In the lab, GaAl3O6 (alloy, R-3c) shows a band gap of 7.88 eV (film, XPS energy-loss onset). GW (G₀W₀@PBE) predicts that GaAl₃O₆ (#146) has a calculated smallest direct gap of 7.420 eV.

Experimentally, unstrained GaAs (F-43m) has a band gap of 1.43 eV (bulk). mBJ predicts that wurtzite gallium monoarsenide (biaxially strained by +0.75% in the (0001) plane) has a calculated smallest direct gap of 1.356 eV.

HSE06@PBE gives Li₂SrTaNbO₇ (#107) (uniaxial strain ∥ [001]: -3%) a calculated smallest direct gap of 3.971 eV.

In experiments on unstrained CdZnSe2 (alloy, F-43m), the band gap is 2.1 eV (experimental value quoted from Adachi's 2009 compilation). DFT (LDA) gives CdZnSe₂ (#156) (keeping the MgZnSe₂ lattice) a calculated smallest direct gap of 0.828 eV.

Experiment gives ZrO2 (monoclinic, P21/c) a smallest direct gap of 5.3 eV (electron energy loss spectroscopy). DFT-HSE06 predicts that anatase-type zirconium(IV) oxide has a calculated smallest direct gap of 5.829 eV.

PBE0 predicts that Ba3NAs (Pm-3m) (+0.5% uniaxial strain along [111]) has a calculated smallest direct gap of 0.864 eV.

DFT (LDA) gives PbGeSi₄N₈ (#6) a calculated smallest direct gap of 1.612 eV.

DFT-PBE predicts that an atomically thin sheet of SnHgSeTe (in-plane εxx = εyy = +0.75%) has a calculated smallest direct gap of 0.398 eV.

GW (G₀W₀@PBEsol) predicts that CuGaCl₄ (#10) has a calculated smallest direct gap of 1.894 eV.

Measurements on SiC (F-43m) find a smallest direct gap of 6.0 eV (3C, 298 K). LDA (VWN) gives 3C-carborundum (#216) a calculated smallest direct gap of 4.511 eV.

Measurements on SiO2 (P42/mnm) find an optical gap of 8.75 eV (single crystal, 290 K, optical absorption threshold). DFT-PBEsol predicts that α-quartz SiO2 (P3121) has a calculated smallest direct gap of 5.905 eV.

DFT-PBEsol predicts that ZrHfO4 (P21/c) (on the lattice of ZrTiO4) has a calculated smallest direct gap of 4.172 eV.

In the lab, GaSe (P63/mmc) shows a smallest direct gap of 1.97 eV (powder, diffuse reflectance). DFT (LDA) gives β-gallium monoselenide a calculated smallest direct gap of 0.798 eV.

DFT-PBEsol predicts that CsGeI2Br (P4/mmm) has a calculated smallest direct gap of 0.289 eV.

GW (G₀W₀@PBE) predicts that KAs₄O₆I (#191) has a calculated smallest direct gap of 4.610 eV.

revPBE gives vacancy-ordered double perovskite rubidium hexachloropalladate(IV) a calculated smallest direct gap of 1.365 eV.

DFT-HSE06 predicts that Cu₂InAlO₄ (#164) (keeping the Cu₂GaAlO₄ lattice) has a calculated smallest direct gap of 3.495 eV.

HSE06@PBE predicts that Na₂CdSiO₄ (#20) has a calculated smallest direct gap of 4.203 eV.

HSE06@PBE predicts that LuZrNO₂ (#51) has a calculated smallest direct gap of 2.191 eV.

DFT (LDA) predicts that pyrite-type PtP2 (Pa-3) has a calculated smallest direct gap of 1.521 eV.

DFT-PBE gives GaAlBP₃ (#20) a calculated smallest direct gap of 1.395 eV.

Experiment gives HfO2 (phase not stated) a smallest direct gap of 5.9 eV. HSE06@PBE gives cubic hafnium(IV) oxide (#225) a calculated smallest direct gap of 5.591 eV.

Experiment gives unstrained BaZrO3 (cubic perovskite, Pm-3m) a smallest direct gap of 4.89 eV (UV-visible transmittance). HSE06@PBE gives cubic barium zirconium oxide (#221) (uniaxial strain ∥ [111]: +1.2%) a calculated smallest direct gap of 5.225 eV.

DFT-HSE06 gives calcite-type InBO3 (R-3c) a calculated smallest direct gap of 5.229 eV.